Calculated properties

We ran r²SCAN on Co3RuGeSi3 [R3, rhombohedral] and found that its DOS within ~0.2 eV of E_F is 0.459 states/eV per atom, its spin polarization ratio near the Fermi energy is -38.73 % and its maximum spin magnetic moment on a single atom is 0.620 μ_B. When calcite-type gallium borate is calculated with r²SCAN, the formation energy is -2.37 eV atom⁻¹. When LiGaVO4 [C2/c] is calculated with r²SCAN, the maximum spin magnetic moment on a single atom is 0.980 μ_B. We ran PET-OMat-S (machine-learned potential) on wurtzite aluminum phosphide and found that its G_Hill is 46.33 GPa, its Young's modulus E in the Hill approximation is 117.2 GPa, its c11 is 150.8 GPa, its c12 is 59.42 GPa, its c13 is 39.01 GPa and its c33 is 171.6 GPa. We ran PBE+U on FeHg2F6 [P-3m1] and found that its net magnetic moment μ is 0.51 μ_B/atom. We ran LDA on MoPtS4 [P-6m2, hexagonal] and found that its calculated bandgap is 0.00 eV. We ran Stillinger-Weber (force field) on Hg5CdS6 [Pm, monoclinic] and found that its average volume per atom is 25.1 Å3/atom. When AlGa2N3 [Imm2] is calculated with GGA-PBE, the calculated bandgap is 2.48 eV. When AlGa2N3 (alloy, P63mc) is measured, the band gap is 4.09 eV (film, photoluminescence peak). We ran GW (G0W0 from PBE) on zincblende zinc sulfide and found that its calculated direct gap E_g,dir is 3.377 eV. Experimentally, it has a band gap of 3.6 eV (sphalerite). We ran PBE+U on SnPt5Eu [R-3, rhombohedral] and found that its a-axis length is 5.431 Å and its c is 31.45 Å. We ran MS2 on an atomically thin sheet of arsenic (As) (in-plane ε_xx = ε_yy = +1%) (remark: doubtful: it relaxed to a cell whose proportions differ from the given one's by over 8%) and found that its ionization potential (IP) is 4.89 eV. We ran GLLB-SC on SnTi2SiO8 [Pmmm, orthorhombic] and found that its CBM effective mass is 1.00 m₀. When scandium tantalate (ScTaO4) [P-4m2, tetragonal] is calculated with r²SCAN+D3(BJ), the average volume per atom is 10.4 Å3/atom. When InGa3Al2N6 [Cm] is calculated with PET-MAD-S 1.6 (machine-learned potential) (remark: without LO-TO splitting), the highest Γ-point phonon frequency is 767 cm^-1. When SnSiGe [Cm] (-0.8% biaxial strain in the (100) plane) is calculated with GGA-PBE, the softest optical mode frequency at q = 0 (negative if unstable) is 58.35 cm^-1. When InGa2P3 [P3m1, trigonal] (biaxial ε_∥ = -0.75%, (0001) plane) is calculated with r²SCAN, the average volume per atom is 21.8 Å3/atom. When MoSiC2 [P-4m2, tetragonal] is calculated with GGA-PBE, the θ_D^el is 528.3 K. We ran GGA-PBE on hexagonal tantalum diboride (shear strain of +1.12% between the [11-20] and [1-100] directions) and found that its average distance from each atom to its closest neighbor is 2.000 Å, its minimum first-shell coordination distance d_min of Ta is 2.438 Å and its first-shell Ta bond distance (max.) is 2.450 Å. When Y3AlO6 [R3] (on the lattice of In3AlO6) is calculated with GGA-PBE, the average distance from each atom to its closest neighbor is 1.993 Å and the average of the 6 shortest interatomic distances from the Y site is 2.252 Å. When ScBN2 [Pmmn, orthorhombic] is calculated with LDA, the DOS within ~0.2 eV of E_F is 0.164 states/eV per atom. We ran GGA-PBEsol on Ti3HfO8 [Cmmm, orthorhombic] (lattice fixed to that of GeTi3O8) (remark: without LO-TO splitting) and found that its highest Γ-point phonon frequency is 881 cm^-1. When SnVTe4 [P3m1, trigonal] (FM state) is calculated with HSE, the net magnetic moment μ is 0.30 μ_B/atom. When WMo3Te8 [Pmm2] (+1.6% biaxial strain in the (010) plane, other dimensions held) is calculated with TASK, the CBM effective mass is 0.77 m₀. When Ti2N2O [Cmc2_1, orthorhombic] is calculated with MACE-MPA-0 (machine-learned potential), the G_Hill is 25.72 GPa, the Young's modulus E in the Hill approximation is 68.59 GPa, the Poisson's ratio from the Hill-averaged bulk and shear moduli is 0.334, the longitudinal sound velocity v_l (polycrystalline) is 6.113 km s⁻¹, the transverse acoustic velocity v_T in polycrystalline form is 3.056 km s⁻¹ and the θ_D^el is 398.1 K.